CuCo2S4 (space group No. 227) by PBE => total magnetic moment per atom 0.00 μ_B/atom
Ba3GeO (space group No. 62) by r2SCAN => average volume per atom 31.1 Å³ per atom
MgZn(CN2)2 (space group No. 12) by HSE06 => calculated smallest valence-to-conduction band separation at the same k-point 4.41 eV, crystal density 3.25 g/cm³
Cs3VO(CO3)(O2)2 (space group No. 8) by r2SCAN => first-step weight loss due to O2 release 5.4 %
CaLa2S4 (space group No. 122) by r²SCAN+rVV10 => ΔEf -2.52 eV atom⁻¹
Na3RhH4 (space group No. 139) by PBE0 => calculated electronic band gap 2.15 eV
ZrNbAl4 (space group No. 216) by r2SCAN => average volume per atom 16.6 Å³ per atom
Mn9Be5Si13 (space group No. 107), double counting: fixed, kelvin: 600 by PBEsol+DMFT at 600 K with a fixed double counting => spectral weight on magnetic ions normalised to the total at the poorer edge of the DMFT energy gap, assigned 0 if there is no gap or a broad band sets it 0.0 %, DMFT lasting moment m averaged over the Mn sites 0.2 μB
MnClF2 (space group No. 140) by r²SCAN+U+rVV10 => average volume per atom 16.8 Å³ per atom
Ba2PdMoO6 (space group No. 225) by PBE => total magnetic moment per atom 0.00 μ_B/atom
rhombohedral FeF3 by spin-polarised G₀W₀@HSE06 (with PBE+U's spin-orbit coupling added) => conduction band edge spin splitting (HSE06+G0W0 with SOC) 0.00 eV, QP band gap Eg (G0W0/HSE06, with SOC) 7.96 eV, onset of unoccupied d states measured from EC (G0W0+SOC, HSE06 starting point) 0.00 eV
BaCo4SnO7 (space group I-4) by r²SCAN+U => average volume per atom 12.9 Å³ per atom
TaWTe (space group P4/nmm) by PBE => total magnetic moment per atom 0.00 μ_B/atom
Cr2VSiO6 (space group No. 2) by r²SCAN+U => average volume per atom 10.1 Å³ per atom
VO (space group No. 194) by r2SCAN => ΔEf -1.93 eV atom⁻¹ [experiment: VO (face-centred cubic, Fm-3m): formation enthalpy -431.8 kJ/mol (298 K)]
RbInMo2O8 (space group No. 164) by r2SCAN => shear modulus G 17.7 GPa, Young's modulus of elasticity 45 GPa
HgSO4 (space group No. 31) by r²SCANh => calculated electronic band gap 2.94 eV [experiment: band gap 4.13 eV (298 K, UV-Vis-NIR transmittance)]
HgGa2O4 (space group No. 227) by r²SCAN+rVV10 => compression modulus 181 GPa
Cs2GeSi (space group No. 15) by r2SCAN => average volume per atom 40.3 Å³ per atom
NaMgF3 (space group Pnma) by r2SCAN => compression modulus 78 GPa [experiment: bulk modulus 75.6 GPa (single crystal, Brillouin scattering)]
ZrTiRe2 (space group No. 225) by r2SCAN => ΔEf -0.29 eV atom⁻¹
Sc2PtHgSn2 (space group No. 115) by HSE06 => calculated electronic band gap 0.34 eV
Li2TiBO5 (space group No. 129) by r2SCAN => average volume per atom 9.2 Å³ per atom
NaHSO4 (space group Cc) by r²SCAN+rVV10 => ΔEf -1.65 eV atom⁻¹ [experiment: NaHSO4 (triclinic, P-1): formation enthalpy -1126 kJ/mol (293 K)]
Rb3Mn2Br7 (space group No. 139) by r²SCAN+U+rVV10 => maximum on-site magnetic moment 4.50 μB, magnetization 0.00 T, energy advantage of parallel spin alignment over the best alternative arrangement -31 meV per magnetic atom
CuFeF6 (space group No. 13) by PBE => crystal density 3.60 g/cm³, formation energy ΔEcp relative to the most competing phases -24 meV atom⁻¹, cohesive energy 3.73 eV atom⁻¹, DOS at EF 0.03 per eV per atom
Mg13Pb6 (space group P-3m1) by r2SCAN => total magnetic moment per atom 0.00 μ_B/atom
Mn6Pt7Ga2 (space group No. 107) by r2SCAN => maximum on-site magnetic moment 4.07 μB, magnetization 0.00 T, absolute DOS spin polarization at EF 0.0 %, energy advantage of parallel spin alignment over the best alternative arrangement -138 meV per magnetic atom
PbF4 (space group No. 139), no spin by r2SCAN => crystal density 6.40 g/cm³, cohesive energy 3.31 eV atom⁻¹ [experiment: PbF4 (I4/mmm): density 6.7 g/cm³, cohesive energy 3.02 eV per atom (heats of formation)]
TlBiO2Br2 (space group Pmmn) by vdW-DF3-opt2 => crystal density 7.54 g/cm³, formation energy ΔEcp relative to the most competing phases 8 meV atom⁻¹
HfWNi2Ir4 (space group No. 38) by r2SCAN => crystal density 18.40 g/cm³, cohesive energy 6.98 eV atom⁻¹, DOS at EF 0.59 per eV per atom
OsIr2PtSi4 (space group Pm), no spin by r2SCAN => ΔEf -0.65 eV atom⁻¹